- CdHgZn<sub>6</sub>Te<sub>8</sub> in Cm, no. 8, -3% uniaxial strain along [010]: Stillinger-Weber (force field) volume 29.3 Å^3/atom
- Sr2Zn3Al in P-6m2, +1% biaxial strain in the (11-20) plane: DFT (PBEsol) volume 25.0 Å^3/atom
- Cu<sub>3</sub>AuSn<sub>6</sub> in R-3m, no. 166, -3% uniaxial strain along [0001]: DFT (PBEsol) volume 21.0 Å^3/atom
- ZrTaCSn in P3m1, no. 156: DFT (r2SCAN) volume 16.8 Å^3/atom
- Ti<sub>2</sub>I<sub>5</sub>Br in Amm2, no. 38: HSE06+D3 volume 36.4 Å^3/atom
- Al3AsSeS2 in Cm: rev-vdW-DF2 volume 20.8 Å^3/atom
- CoRu3Ni3 in Imm2: DFT (PBEsol) volume 11.8 Å^3/atom
- Sc<sub>5</sub>P<sub>4</sub>S in I4/mmm, no. 139, at 6 GPa: PET-OMAD-S (machine-learned potential) volume 16.9 Å^3/atom
- SrRuTeO<sub>6</sub> in P312, no. 149: DFT (r2SCAN) volume 14.2 Å^3/atom
- YTi<sub>2</sub>N<sub>3</sub> in I4/mmm, no. 139, +1% biaxial strain in the (001) plane: DFT (r2SCAN) volume 11.5 Å^3/atom
- MnNbO<sub>3</sub> in R-3c, no. 167, spins alternating (0001) planes: DFT (PBEsol) volume 11.4 Å^3/atom
- C<sub>8</sub>H<sub>6</sub>N<sub>2</sub>O<sub>2</sub>S<sub>4</sub> in P-1, no. 2: optB88-vdW volume 11.8 Å^3/atom; vs experimental value: volume 12.81 Å³/atom (298 K, diffraction)
- Au<sub>3</sub>Mg in I4/mmm, no. 139: DFT (r2SCAN) volume 17.3 Å^3/atom; vs experimental value: Au3Mg (Cmcm): volume 16.92 Å³/atom (diffraction)
- Ag<sub>5</sub>Sn<sub>2</sub> in P-1, no. 2, -0.8% biaxial strain in the (010) plane: DFT (r2SCAN) volume 19.3 Å^3/atom
- Al<sub>6</sub>Si<sub>5</sub> in R-3c, no. 167: DFT-LDA volume 18.7 Å^3/atom
- CsPbBr3 in R-3c: hybrid DFT (HSE06) volume 41.5 Å^3/atom; vs experimental value: CsPbBr3 (Pnma): volume 39.83 Å³/atom (diffraction)
- CsHgSbCl<sub>6</sub> in P312, no. 149: DFT (r2SCAN) volume 36.1 Å^3/atom
- Ge<sub>2</sub>Sn<sub>3</sub>ZnO<sub>6</sub> in P4mm, no. 99, at 1 GPa: rVV10 volume 16.4 Å^3/atom
- half-Heusler TiCoSb in F-43m, no. 216: PET-OMat-S (machine-learned potential) volume 17.0 Å^3/atom
- C<sub>13</sub>H<sub>10</sub>N<sub>4</sub>Se<sub>5</sub> in C2, no. 5: HSE06+D3 (remark: doubtful: the cells may differ in a second way, such as a distortion that only some of them made, so their differences needn't come from the stated change) volume 13.0 Å^3/atom
- Hg<sub>2</sub>Ge<sub>2</sub>PAs<sub>3</sub> in C2, no. 5: PET-OMat-S (machine-learned potential) volume 25.7 Å^3/atom
- PdPt<sub>5</sub> in C2/m, no. 12: DFT (r2SCAN) volume 15.2 Å^3/atom
- CI<sub>3</sub>F<sub>3</sub>Si in C2/m, no. 12: HSE06+D3 volume 31.3 Å^3/atom
- Fe6Ga2N in P4/mmm: PET-OMat-S (machine-learned potential) volume 11.3 Å^3/atom